First-principles data

InAl3P3As (space group Pmm2), neutral P-on-In antisite, 32-atom cell by HISS -> theoretical largest spacing between adjacent energy levels near the Fermi level 0.956 eV
monoclinic Cd2HgS3 (space group Cc, no. 9), zinc at the mercury position (ZnHg), site fraction 1/6 by HISS+SOC -> theoretical largest spacing between adjacent energy levels near the Fermi level 2.043 eV, theoretical HOMO-LUMO energy gap ΔE_HL 2.043 eV
triclinic ordered Sn0.3125Ge0.375Si0.3125 (space group P1, no. 1) by HSE06 -> theoretical largest spacing between adjacent energy levels near the Fermi level 0.371 eV, theoretical HOMO-LUMO energy gap ΔE_HL 0.371 eV
tetragonal ordered In0.5Ga0.25Al0.25Sb (space group P-4m2, no. 115), neutral aluminum antisite on the gallium site (AlGa), supercell size: 32 atoms by r2SCAN -> theoretical largest spacing between adjacent energy levels near the Fermi level 0.554 eV, theoretical HOMO-LUMO energy gap ΔE_HL 0.554 eV
hexagonal Ga2S3 (space group P6_1, no. 169), lithium at the gallium position (LiGa) (site 1 of 2), site fraction 1/12 by DD-RSH-CAM -> theoretical largest spacing between adjacent energy levels near the Fermi level 3.449 eV, theoretical HOMO-LUMO energy gap ΔE_HL 3.449 eV; vs lab value: undoped Ga2S3 (α): band gap = 3.42 eV (77 K, transmission and reflectivity)
tetragonal CuBS2 (space group I-42d, no. 122), iron at the copper position (FeCu), site fraction 1/8 by HSE06 -> theoretical largest spacing between adjacent energy levels near the Fermi level 2.081 eV, theoretical HOMO-LUMO energy gap ΔE_HL 2.081 eV, total spin magnetic moment of the cell 3 Bohr magnetons, maximum spin magnetic moment on a single atom 2.712 Bohr magnetons; vs lab value: undoped CuBS2 (I-42d): band gap = 3.61 eV (powder, UV-Vis diffuse reflectance)
CsSrF3 (space group R-3c) by HSE06 -> theoretical largest spacing between adjacent energy levels near the Fermi level 8.484 eV, theoretical HOMO-LUMO energy gap ΔE_HL 8.484 eV
monoclinic Cd2Zn5S7 (space group Cm, no. 8), antimony at the cadmium position (SbCd) (site 1 of 2), site fraction 1/4 by r2SCAN+D3(BJ) -> theoretical largest spacing between adjacent energy levels near the Fermi level 0.838 eV, theoretical HOMO-LUMO energy gap ΔE_HL 0.779 eV
monoclinic CdGa4Sb4Se (space group Cm, no. 8) by HSE06 -> theoretical largest spacing between adjacent energy levels near the Fermi level 0.717 eV, theoretical HOMO-LUMO energy gap ΔE_HL 0.717 eV
monoclinic CaV2O6 (space group C2/m, no. 12), tantalum at the calcium position (Ta(Ca)), with 25% tantalum by DD-r2SCANH (remark: doubtful: the k-mesh, or the interpolation on it, may be too coarse) -> theoretical largest spacing between adjacent energy levels near the Fermi level 1.327 eV, theoretical HOMO-LUMO energy gap ΔE_HL 1.327 eV
orthorhombic ZnVO3 (space group Cmcm, no. 63), phosphorus at the oxygen position (P(O)) (4-fold site), site fraction 1/18 by HSE06 (remark: doubtful) -> theoretical largest spacing between adjacent energy levels near the Fermi level 1.775 eV
trigonal Zr3SSe5 (space group P3m1, no. 156) by DD-RSH-CAM -> theoretical largest spacing between adjacent energy levels near the Fermi level 1.063 eV, theoretical HOMO-LUMO energy gap ΔE_HL 1.063 eV